Task: estimate the PET-MAD-S 1.6 (machine-learned potential) result for SrCaZr2O6 in Pmn2_1, No. 31.
Answer: volume per atom 13.4 A^3/atom

Task: estimate the DFT (r2SCAN) result for Hg2MgO3 in Cmc21.
Answer: volume per atom 15.5 A^3/atom

Task: estimate the MACE-MPA-0 (machine-learned potential) result for Ca3Ni2Sn4 in C2/m.
Answer: volume per atom 24.2 A^3/atom

Task: estimate the EAM (force field) result for Ag7Cu2 in P-1, No. 2.
Answer: volume per atom 16.2 A^3/atom

Task: estimate the r²SCAN+D3(BJ) result for HfS2 in Cmc21.
Answer: volume per atom 22.4 A^3/atom

Task: estimate the Stillinger-Weber (force field) result for Cd2Hg2ZnSe4S in Cm, No. 8.
Answer: volume per atom 26.2 A^3/atom

Q: What does r²SCAN+D3(BJ) give for GeC in P42/mnm?
A: The volume per atom is 12.5 A^3/atom.

Task: estimate the DFT (PBEsol) result for La3Al4GaSnO14 in C2, No. 5.
Answer: volume per atom 12.7 A^3/atom

Q: What does DFT (PBEsol) give for IrTe5 in C2/m?
A: The volume per atom is 27.7 A^3/atom.

Q: What does DFT (PBEsol) give for Zr6Ti3VAg2 in I4mm, No. 107?
A: The volume per atom is 19.1 A^3/atom.

Q: What does DFT (PBEsol) give for PdSnSe2 in R-3m?
A: The volume per atom is 20.8 A^3/atom.

Q: What does DFT (r2SCAN) give for ScIn3Bi2O4 in Amm2?
A: The volume per atom is 18.8 A^3/atom.

Task: estimate the DFT (PBEsol) result for Sc3Zn4Al2 in C2/m, No. 12.
Answer: volume per atom 17.2 A^3/atom

Q: What does DFT (PBEsol) give for rock-salt HgS?
A: The volume per atom is 20.4 A^3/atom.
In the lab, HgS (F-43m) shows a volume of 25.05 Å³/atom (diffraction).

Task: estimate the DFT (r2SCAN) result for Cs2O8IBr in I-4m2.
Answer: volume per atom 21.1 A^3/atom

Task: estimate the DFT (r2SCAN) result for Ti4MoC4 in I4/m.
Answer: volume per atom 11.2 A^3/atom

Q: What does DFT (PBEsol) give for As4Se3O4 in Amm2?
A: The volume per atom is 15.8 A^3/atom.

Q: What does DFT (r2SCAN) give for K2Li2ThS4 in C2/m, No. 12?
A: The volume per atom is 24.4 A^3/atom.

Q: What does DFT (PBEsol) give for UMo2O6 in C2/m, No. 12?
A: The volume per atom is 12.7 A^3/atom.

Task: estimate the DFT (PBEsol) result for Ti4VGe3 in I4/mcm, No. 140.
Answer: volume per atom 15.1 A^3/atom

Q: What does r²SCAN+D3(BJ) give for Zr5Ru in P4/mmm, No. 123?
A: The volume per atom is 20.8 A^3/atom.

Q: What does MACE-MPA-0 (machine-learned potential) give for Ba2Ti2O5 in P4/mmm?
A: The volume per atom is 15.0 A^3/atom.

Task: estimate the DFT (PBEsol) result for GaPbIO6 in P312, No. 149.
Answer: volume per atom 13.9 A^3/atom

Q: What does PET-MAD-S 1.6 (machine-learned potential) give for FrNa2AsS4 in I-42m, No. 121?
A: The volume per atom is 29.5 A^3/atom.

Task: estimate the vdW-DF2 result for As7P in P1.
Answer: volume per atom 27.4 A^3/atom

Q: What does DFT (r2SCAN) give for La4AsN3 in Pm-3m, No. 221?
A: The volume per atom is 21.8 A^3/atom.

Q: What does PET-OMat-S (machine-learned potential) give for Ti5VGa6 in Immm?
A: The volume per atom is 15.4 A^3/atom.

Task: estimate the BEEF-vdW result for Ti3Fe2In in P4/mmm, No. 123.
Answer: volume per atom 15.2 A^3/atom

Task: estimate the DFT (PBEsol) result for CaAu2Al in R-3m, No. 166.
Answer: volume per atom 21.0 A^3/atom

Q: What does DFT (PBEsol) give for Cs3Au2I in C2/c, No. 15?
A: The volume per atom is 49.0 A^3/atom.

Task: estimate the r²SCAN+rVV10+SOC result for LaCuAuGe2 in I-4m2, No. 119.
Answer: volume per atom 19.2 A^3/atom

Task: estimate the rev-vdW-DF2 result for Mg4Al3GaTe4Se6 in Cm, No. 8.
Answer: volume per atom 25.8 A^3/atom